Calculated properties

crystal & space group & experimental value & theory & mean atomic volume [Å³/atom] \\
\hline
A15 Mo3Ga & Pm-3n & volume 15.05 Å³/atom (2 K, diffraction) & r2SCANh & 14.9 \\
Al & Fm-3m & volume 16.60 Å³/atom (diffraction) & revPBE & 16.7 \\
Zn$_2$Mo$_3$O$_8$ & P6$_3$mc, No. 186 & volume 10.94 Å³/atom (diffraction) & PBEsol & 10.9 \\
rock-salt lanthanum nitride & - & volume 18.30 Å³/atom (diffraction) & r2SCAN & 18.8 \\
α-phosphorus sesquisulfide & - & volume 24.29 Å³/atom (diffraction) & PBEsol & 24.6 \\
TiMn2 & P63/mmc & volume 13.27 Å³/atom (diffraction) & vdW-DF3-opt2 & 12.3 \\
NbSe3 & P21/m & volume 21.39 Å³/atom (diffraction) & rVV10 & 22.7 \\
CeCu2Si2 & I4/mmm & volume 16.59 Å³/atom (198 K, diffraction) & B3LYP & 17.5 \\
potassium dimolybdate (K$_2$Mo$_2$O$_7$) & P$\bar{1}$, No. 2 & volume 15.79 Å³/atom (diffraction) & PBE & 17.1 \\
PbB4O7 & Pmn21 & volume 8.58 Å³/atom (293 K, diffraction) & LDA & 8.3 \\
orthorhombic holmium cobaltite & - & volume 10.27 Å³/atom (diffraction) & BEEF-vdW & 10.6 \\
NaAl11O17 & P63/mmc & volume 10.53 Å³/atom (diffraction) & r2SCAN & 10.6 \\